Computed values

## barium selenide (BaSe2) in Cmcm
PBEsol results
theoretical energy gap: 0.00 eV

## In4Ga2P3As3 in Cm, -1% biaxial strain in the (001) plane
PBEsol results
elastic strain energy: 2.340 meV/atom
mean in-plane normal stress in the tension-positive convention: -1.378 GPa

## Si5C3 in P-43m, keeping the Ge5C3 lattice
PW91 results
theoretical energy gap: 0.00 eV

## Cd6S5Se in P3m1
r2SCAN results
remark: doubtful: it includes the strain energy of another functional's geometry
formation energy from the elements: -0.78 eV atom⁻¹

## Hf2NbCN2 in Immm
PBE results
density of states within about 0.2 eV of the Fermi energy: 0.309 states/eV per atom

## GaBAs2 in R3m, +2% biaxial strain in the (10-10) plane, other dimensions held
PBEsol results
remark: without LO-TO splitting
highest phonon wavenumber at q = 0 (without LO–TO splitting): 609 cm-1

## β-GaSe in P63/mmc, under biaxial strain of +2.4% in the (0001) plane, other dimensions fixed
PBEsol+D3(BJ) results
remark: doubtful: the gap is so narrow that the bands may be inverted
hole conductivity effective mass (directional harmonic mean): 0.108 m_0
observed: unstrained GaSe (hexagonal, P63/mmc): hole mass = 0.2 m_e (along c)

## antifluorite Na2S in Fm-3m, under biaxial strain of -0.5% in the (001) plane
PBE results
lowest zone-centre optic mode frequency (negative when imaginary): 182.5 cm-1
average high-frequency dielectric constant: 3.483
n_avg (long-wavelength limit, mean over directions): 1.866
optical anisotropy Δn (ne − no): 0.000

## MgLa2TiO6 in P21/c, -0.8% uniaxial strain along [100]
PBEsol results
a-axis lattice constant: 5.480 Å
b: 5.589 Å
c: 9.559 Å
crystallographic density Dx: 6.167 g cm⁻³
average nearest-neighbor distance ⟨dNN⟩: 2.050 Å
shortest La nearest-neighbour distance: 2.377 Å
observed: MgLa2TiO6 (P21/c): a = 5.564 Å (powder XRD, on the paper's own axes)

## vanadium sulfide (VS2), two-dimensional structure, uniaxially strained by -1.5% along a shortest lattice vector
LDA results
theoretical energy gap: 0.00 eV

## intermetallic TaAl in P4/mmm
PET-MAD-S 1.6 (machine-learned potential) results
remark: without LO-TO splitting
highest phonon wavenumber at q = 0 (without LO–TO splitting): 288 cm-1

## ordered Hf0.5Zr0.5S2, two-dimensional structure, strained +1% along both in-plane axes
PET-MAD-S 1.6 (machine-learned potential) results
elastic strain energy: 2.137 meV/atom
avg. in-plane σ2D (tension > 0): 0.860 N/m